Computed values

TiIrSi (Pnma), (210) slab | DFT-r2SCAN (remark: on (210), O next to Ti, H to Ir and Ti) | ΔE‡_diss(H$_{2}$O*, r²SCAN) 0.51 eV | H$_{2}$O dissociated-state energy with the fragments next to each other (r2SCAN meta-GGA) -1.92 eV | transition-state energy E$_{TS}$ for dissociative adsorption of H$_{2}$O (r²SCAN) -0.514 eV
1T-ZrTe2 (P-3m1) | r2SCAN+D4 | heat of formation -1.1 eV atom⁻¹; vs measured: formation enthalpy = -294.1 kJ/mol (powder, 298.15 K, fluorine combustion calorimetry)
luzonite-type In3GaAs4 (P-43m) | DFT-HSE06 | theoretical E$_{g}$ (direct) 0.50 eV | density ρ 5.49 g cm⁻³ | ΔE vs. competing phases 14 meV atom⁻¹; vs measured: In3GaAs4 (alloy, F-43m): band gap = 0.57 eV (13 K, photoluminescence)
SrCaSn (Pnma) | DFT-HSE06 | theoretical electronic band gap 0.7 eV
SrPd$_{4}$Au$_{8}$ (I4/mmm) | RPBE | RPBE adsorption energy of OOH 3.15 eV
CsCeCuTe$_{4}$ (P4/nmm), (001) slab | r2SCAN+rVV10 | surface formation energy 0.4 J/m2
Sc$_{2}$Sn$_{3}$ (P-1) | DFT-r2SCAN | heat of formation -0.5 eV atom⁻¹
CaDy$_{2}$Te$_{4}$ (P2/m) | r2SCAN+rVV10 (remark: 4f moments left out) | magnetization M 0.0 Bohr magnetons per atom
Li24RuNb7O32 (R3m) | DFT-HSE06 | theoretical electronic band gap 3.2 eV
AgMg$_{2}$InSe$_{4}$ (Cm), (31-3) slab | DFT-r2SCAN | surface formation energy 0.4 J/m2
ilmenite-type ZnGeO$_{3}$ (R-3) | DFT-HSE06 | theoretical E$_{g}$ (direct) 4.61 eV | theoretical band gap with SOC 4.42 eV
delafossite AgInO2 (R-3m) | DFT-r2SCAN | density ρ 7.17 g cm⁻³ | ΔE vs. competing phases -31 meV atom⁻¹ | E$_{coh}$ per atom 3.98 eV atom⁻¹